Computed values

## Fe5Ga2Si (I4/mmm), pair: Ga Si
PET-OMATPES, in a cluster expansion on structures that the potential relaxed and DFT didn't results
disordering temperature from a cluster expansion fitted to a machine-learning potential: 1140 K
fraction of antisite defects at 1000 K (ML potential cluster expansion): 22.2 %
chemical ordering energy from a cluster expansion fitted to a machine-learning potential: 24 meV/atom

## Zr4PS5 (C2/m)
r2SCAN results
magnetic moment per atom: 0.0 μ_B/atom

## calcium plumbate (Pbam)
r2SCAN+rVV10 results
crystal density: 6.11 g/cm^3
ΔE vs. competing phases: -46 meV/atom
cohesive energy: 5.13 eV atom⁻¹

## L10 CoPt (P4/mmm)
r2SCAN+rVV10 results
site magnetic moment (max.): 2.19 Bohr magnetons
Js: 1.08 T
unsigned degree of spin polarisation at EF: 58 %
magnetic energy difference ΔE = E_other − EFM (lowest-energy other order): 25 meV per magnetic atom
experiment: ordered moment = 1.7 μB (for Co, on a powder), net moment = 1.2 μB/atom